We ran DFT-PBEsol on BaMnAs2O8 (C2/m) and found that its formation enthalpy is -1.79 eV per atom.
We ran DFT-PBEsol on anti-CdCl2-type cesium monoxide (under biaxial strain of +1.5% in the (0001) plane) and found that its wavenumber of the lowest-lying optical phonon at the Brillouin zone centre (negative if imaginary) is 51.51 1/cm, its mean high-frequency relative permittivity is 4.590 and its static refractive index n(0) averaged over directions is 2.142.
We ran DFT-PBEsol on CsTlRuF6 (F-43m, #216) and found that its electronic DOS in a window of about ±0.2 eV centered on the Fermi energy is 0.902 states/eV per atom, its near-EF spin polarization is -100 % and its maximum spin magnetic moment on a single atom is 1.506 μ_B.
We ran DFT-r2SCAN on Pb5S2SeTe2 (I4mm) (at 2 GPa) and found that its atomic volume is 29.8 A^3/atom.
When RhTeBr (C2/m) is calculated with rMS-RPBEl, the harmonic mean of the directional hole effective masses is 0.991 m_0.
When PbAl2HfO6 (Amm2) is calculated with SevenNet-l3i5 (machine-learned potential), the wavenumber of the lowest-lying optical phonon at the Brillouin zone centre (negative if imaginary) is 72.07 1/cm.
We ran SevenNet-l3i5 (machine-learned potential) on NaLiSnTeO6 (R3) and found that its elastic stiffness c44 is 10.28 GPa, its VRH Poisson's ratio is 0.270, its longitudinal sound velocity vl (polycrystalline) is 4.024 km/s, its speed of sound (shear waves, polycrystal) is 2.258 km/s and its Debye temperature ΘD from the average sound velocity is 317.4 K.
When Mg2Hg3Te5 (I-4m2, #119) is calculated with WC, the atomic volume is 33.7 A^3/atom.
When Pd2CuSn (P4/mmm, #123) is calculated with MACE-MPA-0 (machine-learned potential), the atomic volume is 16.0 A^3/atom.
When Ta2Pt3S4Se6 (P3m1, #156) is calculated with rev-vdW-DF2, the theoretical density is 8.180 g/cm3, the mean NN distance is 2.504 angstrom, the unit cell dimension a is 3.590 angstrom, the lattice parameter c is 28.18 angstrom and the average nearest-neighbor distance at the 6-coordinate Ta site is 2.548 angstrom.
When BaAu3Ge (I4mm) is calculated with optB88-vdW (remark: doubtful: it includes the strain energy of another functional's geometry), the formation enthalpy is -0.57 eV per atom.
When TiNbPt14 (P-1) is calculated with DFT-HSE06, the electronic DOS in a window of about ±0.4 eV centered on the Fermi energy is 0.577 states/eV per atom.
When Na2MgZnF6 (R3, #146) is calculated with GW (G0W0@PBEsol), the computed bandgap energy is 9.23 eV.
When TiCu5 (F-43m, #216) is calculated with DFT-PBEsol, the formation enthalpy is -0.02 eV per atom.
We ran SOGGA on AgCuAl2S4 (I-42m, #121) (under 5 GPa) and found that its electron band mass is 0.23 m_0.
We ran DFT-PBEsol on YTi2Co2 (I4/mmm) and found that its electronic DOS in a window of about ±0.2 eV centered on the Fermi energy is 0.848 states/eV per atom.
When C16H4F6P2Se2 (P-1, #2) is calculated with TASK, the computed bandgap energy is 1.92 eV.
We ran PET-OMat-S (machine-learned potential) on FeCo10Ni (Pmm2, #25) and found that its atomic volume is 10.8 A^3/atom.
When Fe2PtNi9 (P4/mmm) is calculated with MACE-MPA-0 (machine-learned potential), the atomic volume is 11.5 A^3/atom.
When CsGeTaS5 (P-1, #2) (under 1 GPa) is calculated with DFT-r2SCAN, the unit cell dimension a is 7.029 angstrom, the cell length b is 7.156 angstrom, the lattice parameter c is 9.199 angstrom, the theoretical density is 4.392 g/cm3, the mean NN distance is 2.411 angstrom and the shortest center-to-vertex distance in the S coordination polyhedron is 2.188 angstrom. In experiments on CsGeTaS5 (P-1), a = 7.012, b = 7.202, c = 9.267 Å (cell quoted from ICSD entry 417875, on the paper's own axes). In experiments on CsGeTaS5 (triclinic, P-1) at ambient pressure, the density is 4.363 g/cm³ (calculated from X-ray cell).
We ran optB88-vdW on Zr6CrAs2 (P-62m, #189) (under 10 GPa) and found that its computed bandgap energy is 0.00 eV.
When γ-magnesium orthogermanate (under 5 GPa) is calculated with r2SCAN+D3(BJ), the harmonic mean of the directional hole effective masses is 0.951 m_0.
We ran DFT-PBEsol on Sn4Cd2STe5 (P3m1, #156) and found that its atomic volume is 28.4 A^3/atom.
We ran vdW-DF-cx on KCd2Zn2As3 (R-3m) and found that its formation enthalpy is -0.22 eV per atom.
We ran DFT-PBEsol on ScAuGa (P-62m) and found that its electronic DOS in a window of about ±0.2 eV centered on the Fermi energy is 0.269 states/eV per atom, its Hill shear modulus is 62.02 GPa, its VRH Young's modulus is 158.2 GPa, its elastic stiffness c11 is 209.1 GPa, its elastic stiffness c12 is 76.05 GPa and its elastic stiffness c13 is 88.37 GPa.
We ran DFT-PBEsol on TaAg2 (Immm) and found that its bulk modulus K is 168 GPa.
We ran DFT-PBEsol on Na2SiMoN4 (I-4, #82) ((001) plane strained biaxially by +4.5%, remaining dimensions unchanged) and found that its electron band mass is 1.17 m_0.
We ran DFT-PBEsol on TaVAl6 (P4/mmm) and found that its electronic DOS in a window of about ±0.4 eV centered on the Fermi energy is 0.244 states/eV per atom.
When InAl2Ga2Sb3As2 (Cm, #8) is calculated with SevenNet-l3i5 (machine-learned potential), the atomic volume is 28.5 A^3/atom.
When Fe6InGaB (P-6) (spins ferromagnetic) is calculated with AM05, the electronic DOS in a window of about ±0.2 eV centered on the Fermi energy is 0.772 states/eV per atom, the near-EF spin polarization is -52.51 % and the maximum spin magnetic moment on a single atom is 2.479 μ_B.
When Rh2Pd2SbAs (P4mm, #99) is calculated with DFT-r2SCAN, the atomic volume is 16.6 A^3/atom.
We ran DFT-r2SCAN on Zn4SSe3 (Amm2, #38) (uniaxially strained by -1.5% along [010], zero transverse strain) and found that its harmonic mean of the directional hole effective masses is 0.355 m_0, its E_strain is 2.065 meV/atom and its uniaxial stress (tension positive) is -1.882 GPa.